r2SCAN+rVV10 run on Fe3Te2Se in Cmm2 finished: computed smallest direct gap = 0.39 eV, computed electronic band gap E_g with SOC included = 0.39 eV
r2SCAN+U run on Ra2PtPuO6 in Fm-3m finished: computed smallest direct gap = 1.35 eV, computed electronic band gap E_g with SOC included = 1.30 eV
GW (G₀W₀@r2SCAN) run on BeSnN2 in Pna2_1 finished: computed smallest direct gap = 2.80 eV, quasiparticle renormalization factor Z at the VBM = 0.77, renormalisation factor Z at the conduction-band minimum = 0.80, computed electronic band gap E_g with SOC included = 2.80 eV, computed direct band gap with SOC = 2.80 eV
DFT-HSE06 run on BaAl2TeO6 in C2/c finished: computed smallest direct gap = 4.68 eV, computed electronic band gap E_g with SOC included = 4.63 eV, computed direct band gap with SOC = 4.65 eV
DFT-HSE06 run on BaReCl6 in R-3 finished: computed smallest direct gap = 2.99 eV
DFT-HSE06 run on SrPdPt2O6 in Cmmm finished: computed smallest direct gap = 1.62 eV, computed electronic band gap E_g with SOC included = 1.67 eV, computed direct band gap with SOC = 1.67 eV
DFT-HSE06 run on TiSnO3 in I4/m finished: computed smallest direct gap = 2.16 eV, computed electronic band gap E_g with SOC included = 2.15 eV, computed direct band gap with SOC = 2.15 eV; vs experiment: TiSnO3 (R-3): band gap 1.82 eV (powder, diffuse reflectance)
DFT-HSE06 run on Tl3MoBr7 in Cm finished: computed smallest direct gap = 0.25 eV
r2SCAN+rVV10 run on C17H13F3O2S in P-1 finished: computed smallest direct gap = 2.79 eV
r2SCAN+rVV10 run on C9H14AgN3O5 in P-1 finished: computed smallest direct gap = 1.26 eV
DFT-HSE06 run on Na3MnCr2S6 in C2/m finished: computed smallest direct gap = 0.93 eV
DFT-HSE06 run on Sr4PdIr2O9 in P1 finished: computed smallest direct gap = 1.63 eV, computed electronic band gap E_g with SOC included = 1.66 eV, computed direct band gap with SOC = 1.66 eV
DFT-HSE06 run on Fe10O11F9 in Pm finished: computed smallest direct gap = 2.03 eV
GW (G₀W₀@r2SCAN) run on Mg2Ge3O8 in C2/m finished: computed smallest direct gap = 6.62 eV, quasiparticle renormalization factor Z at the VBM = 0.79, renormalisation factor Z at the conduction-band minimum = 0.85, computed electronic band gap E_g with SOC included = 6.33 eV, computed direct band gap with SOC = 6.62 eV
DFT-HSE06 run on Mg2NF in R-3m finished: computed smallest direct gap = 2.04 eV, computed electronic band gap E_g with SOC included = 2.03 eV
DFT-HSE06 run on NpOI in P4/nmm finished: computed smallest direct gap = 2.94 eV
r2SCAN+rVV10 run on RbBiCl4 in C2/c finished: computed smallest direct gap = 3.97 eV, computed electronic band gap E_g with SOC included = 3.02 eV
DFT-HSE06 run on β-neptunium tribromide finished: computed smallest direct gap = 3.06 eV
DFT-HSE06 run on LiAgS in Cmme finished: computed smallest direct gap = 3.27 eV, computed electronic band gap E_g with SOC included = 2.63 eV
DFT-r2SCAN run on Cs3RbCd2Pb2 in Pm finished: computed smallest direct gap = 0.47 eV, computed electronic band gap E_g with SOC included = 0.38 eV
DFT-HSE06 run on KNa2GaI4 in P2/m finished: computed smallest direct gap = 3.69 eV, computed electronic band gap E_g with SOC included = 3.55 eV, computed direct band gap with SOC = 3.59 eV
r2SCAN+U+rVV10 run on C4H8CoO7 in P-1 finished: computed smallest direct gap = 2.73 eV
r2SCAN+rVV10 run on Ba4NiI3 in P2/c finished: computed smallest direct gap = 0.27 eV, computed electronic band gap E_g with SOC included = 0.26 eV
r2SCAN+rVV10 run on Rb2Ce2NpS6 in C2/m finished: computed smallest direct gap = 0.17 eV, computed electronic band gap E_g with SOC included = 0.10 eV